{"formula": "tetragonal LaOF", "sg": "P4/nmm", "case": "neutral interstitial La (La_i), 24-atom cell, μi = μi(pure element)", "xc": "DFT-PBEsol", "E_form [eV]": 4.57}
{"formula": "ScGa4Al3N8", "sg": "Pm", "case": "neutral Ga vacancy (V_Ga) (site 1 of 4), 32-atom cell, μi = μi(pure element)", "xc": "MACE-MPA-0 (machine-learned potential)", "remark": "doubtful: the cell, or its vacuum, may be too small for this result", "E_form [eV]": 5.80}
{"formula": "(101)-oriented Ta2Si surface", "sg": "I4/mcm", "case": "9.7 Å thin film", "xc": "DFT-PBE", "work function φ [eV]": 4.11}
{"formula": "Ge2SnSiO8", "sg": "Immm", "xc": "DFT (r2SCAN)", "remark": "doubtful: it includes the strain energy of another functional's geometry", "excess enthalpy over a mechanical mixture of Cmmm GeSiO4 and Cmmm GeSnO4 [meV per atom]": 38.75}
{"formula": "(111)-oriented La3Ga surface", "sg": "Pm-3m", "case": "5.7 Å thin film", "xc": "DFT-PBE", "surface energy per unit area [J/m^2]": 0.69}
{"formula": "Fe5Co", "sg": "Cmmm", "xc": "DFT-PBEsol", "remark": "doubtful", "near-Fermi-level density of states (DOS, window half-width ≈ 0.2 eV) [states/eV per atom]": 0.755}
{"formula": "Cr3Ge2", "sg": "P-6m2", "case": "Ga-for-Ge substitution (Ga_Ge) (3-fold site), 1 of 12 replaced", "xc": "LAK", "near-Fermi-level density of states (DOS, window half-width ≈ 0.4 eV) [states/eV per atom]": 0.649}
{"formula": "NbMoAs2", "sg": "Imm2", "case": "(100) surface, 10.0 Å film", "xc": "DFT (LDA)", "mean nearest-neighbour (NN) spacing [Å]": 2.511, "slab thickness between the outermost nuclei [Å]": 8.766, "min. internuclear distance [Å]": 2.463}
{"formula": "Pt2Si3", "sg": "P63/mmc", "xc": "DFT (r2SCAN)", "ΔHf [eV/atom]": -0.54}
{"formula": "(11-20)-oriented CdHgSe2 surface", "sg": "P3m1", "case": "6.6 Å thin film", "xc": "DFT-PBE", "ionisation energy [eV]": 5.69}
{"formula": "MgCo6Ge6", "sg": "P6/mmm", "xc": "DFT (r2SCAN)", "mean atomic volume [Å³ per atom]": 12.8, "expt.": "volume 13.27 Å³/atom (diffraction)"}
{"formula": "InAs", "case": "(110) film, about 9 Å thick, with N for the outermost As", "xc": "HSE06@PBE", "electron affinity χ [eV]": 5.19}
{"formula": "Na2Se", "case": "film with its surfaces parallel to the (110) planes, ~10 Å thick, outermost Na replaced by Li", "xc": "HSE06@PBE", "electron affinity χ [eV]": 2.79}
{"formula": "HfZrTi2Se8", "sg": "P3m1", "case": "P-for-Se substitution (P_Se) (site 5 of 8), P doping level: 12.5%", "xc": "MS2", "near-Fermi-level density of states (DOS, window half-width ≈ 0.4 eV) [states/eV per atom]": 0.243}
{"formula": "NbWS2Se2", "case": "As substituting for Se (next to 2 Nb and 1 W) in a sheet, under +1.6% of biaxial strain in its plane, 25% As", "xc": "DFT-PBE", "remark": "doubtful", "work function φ [eV]": 5.51}
{"formula": "InGaSb2", "sg": "Cm", "case": "(010) surface, 8.6 Å film", "xc": "DFT (LDA)", "work function φ [eV]": 4.57}
{"formula": "Sc6AlGa3N10", "sg": "Amm2", "xc": "PET-OMAD-S (machine-learned potential)", "B0 [GPa]": 211}
{"formula": "PdNi", "sg": "C2/m", "xc": "MACE-MPA-0 (machine-learned potential)", "remark": "without LO-TO splitting", "highest optical phonon frequency at Γ [cm⁻¹]": 241}
{"formula": "SiO2", "sg": "P213", "case": "neutral O vacancy (site 2 of 2), 24-atom cell, Si-rich", "xc": "DFT-PBEsol", "remark": "doubtful: it includes the strain energy of another functional's geometry", "E_form [eV]": 0.88}
{"formula": "WMoN2", "sg": "P3m1", "case": "neutral N vacancy (V_N) (site 1 of 4), 32-atom cell, μi = μi(pure element)", "xc": "PET-OMat-S (machine-learned potential)", "E_form [eV]": 1.18}
{"formula": "ilmenite-type CoTiO3", "xc": "DFT-PBE", "maximum site-projected spin moment [μB]": 2.446, "expt.": "ordered moment 3.08 μB (for Co, at 1.5 K, by neutron diffraction, on a powder)"}
{"formula": "Mo2SeS3", "sg": "Cm", "case": "2D sheet, layer count 2", "xc": "PBE+D3(BJ)", "remark": "doubtful", "electron affinity χ [eV]": 3.84}
{"formula": "(010)-oriented HfZrO4 surface", "sg": "P21/c", "case": "7.3 Å thin film", "xc": "DFT-PBEsol", "mean nearest-neighbour (NN) spacing [Å]": 2.003, "slab thickness between the outermost nuclei [Å]": 6.782, "min. internuclear distance [Å]": 1.976}
{"formula": "(0001)-oriented Ti3S4 surface", "sg": "P63/m", "case": "5.0 Å thin film", "xc": "DFT-PBEsol", "mean nearest-neighbour (NN) spacing [Å]": 2.343, "slab thickness between the outermost nuclei [Å]": 4.149, "min. internuclear distance [Å]": 2.305}